First-principles data

Q: What does r2SCAN give for Zr3Hf3N in R3?
A: The volumetric mass density is 9.72 g/cc, the formation energy with respect to competing phases is 15 meV/atom, the cohesive energy per atom is 6.45 eV atom⁻¹ and the density of states at the Fermi energy is 0.76 per eV per atom.

Q: What does r2SCAN give for BaHg2F6 in P-6?
A: The magnetic moment per atom is 0.00 μB/atom.

Q: What does r2SCAN give for Ti4FeCd in P4/mmm?
A: The modulus of rigidity is 61 GPa and the E-modulus is 157 GPa.

Q: What does PBE give for EuAg in Pnma?
A: The volume per atom is 29.3 Å³/atom.
When it is measured, the volume is 29.95 Å³/atom (diffraction).

Q: What does rev-vdW-DF2 give for RbHSO4 in P1?
A: The formation energy is -1.60 eV atom⁻¹.
In experiments on RbHSO4 (P21/c), the formation enthalpy is -1145.2 kJ/mol, or -1.6956 eV/atom (298 K).

Task: estimate the r2SCAN+rVV10 result for ThAsTe in P4/nmm.
Answer: magnetic moment per atom 0.00 μB/atom

Q: What does r2SCAN+rVV10 give for CsAlI4 in I-42m?
A: The volume per atom is 50.0 Å³/atom.

Task: estimate the r2SCAN+rVV10 result for BaPb2Cl6 in P-3m1.
Answer: magnetic moment per atom 0.00 μB/atom

Q: What does r2SCAN give for OsTa3 in Pm-3n?
A: The volume per atom is 17.0 Å³/atom.

Q: What does r2SCAN+rVV10 give for manganese monochloride in P-3m1?
A: The volume per atom is 20.5 Å³/atom.

Task: estimate the r2SCAN result for Ta2NbAu in P42/mmc.
Answer: volumetric mass density 15.28 g/cc, formation energy with respect to competing phases 37 meV/atom, cohesive energy per atom 6.53 eV atom⁻¹ and density of states at the Fermi energy 1.38 per eV per atom

Task: estimate the DD-r2SCANH with spin-orbit coupling result for Li2Po in Fm-3m.
Answer: theoretical VBM–CBM gap 2.59 eV

Q: What does r2SCAN give for TbCuBe in Imma?
A: The volumetric mass density is 8.04 g/cc, the formation energy with respect to competing phases is 179 meV/atom and the density of states at the Fermi energy is 0.61 per eV per atom.

Q: What does r2SCAN give for RuK2SbO6 in R-3?
A: The formation energy is -1.59 eV atom⁻¹.

Q: What does r2SCAN+rVV10 give for V2Mg3O6 in C2/m?
A: The maximum local moment m_max is 1.45 μ_B, the magnetization is 0.00 T and the FM stabilisation energy against the most favourable competing order is -31.1 meV per magnetic atom.

Task: estimate the r2SCAN result for AlSi4C4N in R3m.
Answer: clamped-ion permittivity ε_∞ computed with the r2SCAN functional 6.06

Task: estimate the r2SCAN result for Sc4Ba3O9 in R-3.
Answer: volumetric mass density 5.31 g/cc and cohesive energy per atom 6.50 eV atom⁻¹

Task: estimate the r2SCAN result for InLi3Cs2S4 in I-42d.
Answer: volume per atom 25.1 Å³/atom

Task: estimate the r2SCAN result for IrKCs2O6 in Fm-3m.
Answer: volumetric mass density 5.43 g/cc and cohesive energy per atom 3.78 eV atom⁻¹

Task: estimate the HSE06 result for KAgO2H2 in C2/m.
Answer: theoretical E_g^dir 4.42 eV and volumetric mass density 3.29 g/cc

Task: estimate the r2SCAN result for NaPbF3 in R3c.
Answer: magnetic moment per atom 0.00 μB/atom

Q: What does HSE06 give for silicon in P42/mnm?
A: The theoretical E_g^dir is 2.14 eV.
Experiment gives Si (phase not stated) a smallest direct gap of 3.4 eV (4.2 K, at the Γ point).

Task: estimate the PBE result for Cs3TeI in Pnma.
Answer: formation energy -1.22 eV atom⁻¹

Task: estimate the r2SCAN+U result for manganese dioxide in P2/m.
Answer: formation energy -1.82 eV atom⁻¹
As measured, MnO2 (Braunstein) has a formation enthalpy of -520 kJ/mol (298 K).